| Crystal | Space group | System | Theory | Remark | Result | measured |
|---|---|---|---|---|---|---|
| α-TiNI | Pmmn | S on N's site | HSE | - | transition level above valence band (+1/0) 0.55 eV; transition level below conduction band (+1/0) 0.00 eV | - |
| SrCa(CO3)2 | Pmc21 | Ca vacancy | r2SCAN with HSE06 band edges | further charges may be stable | zero phonon line (electron capture at charge -1) 4.36 eV; relaxation energy (electron capture at charge -1) 1.22 eV; mean phonon energy (electron capture at charge -1) 77 meV; lower bound on the Huang Rhys factor (electron capture at charge -1) 15.9; classical barrier to nonradiative capture (electron capture at charge -1) 2.02 eV; emission peak if radiative (electron capture at charge -1) 3.14 eV | - |
| KLi2BO3 | Pnma | (011) surface, ending in K over Li and O, from the bulk band edges | r²SCAN | - | ionization energy 2.82 eV | - |
| orthorhombic K2NaInSb2 (potassium sodium indium antimonide) | Cmce, No. 64 | (110) face, terminated by K over Sb and In | r2SCAN+rVV10 | - | calculated gap at face 0.96 eV | - |
| monoclinic SSc2Se2 | C2/m, No. 12 | N(Se) center | HSE | - | transition level above valence band (0/-1) 0.01 eV; transition level below conduction band (0/-1) 1.52 eV | - |
| Zn2SiO4 | R-3 | (10-11) surface, ending in O (out of ZnO) over Zn, Zn, O, Si, 2 O (out of 3 O) and 3 O, from the bulk band edges | HSE | - | ionization energy 8.64 eV | - |
| BaGdAuSe3 | Cmcm | (010) surface, ending in half a plane of Ba over 2 Se | r2SCAN+rVV10 | - | outer atoms move out from slab middle (Ba) -0.51 Å | - |
| CaLaFe2O6 | Pmn21 | - | r²SCAN | - | volume 11.4 Å³/atom | CaLaFe2O6 (P-1): volume 12.11 Å³/atom (diffraction) |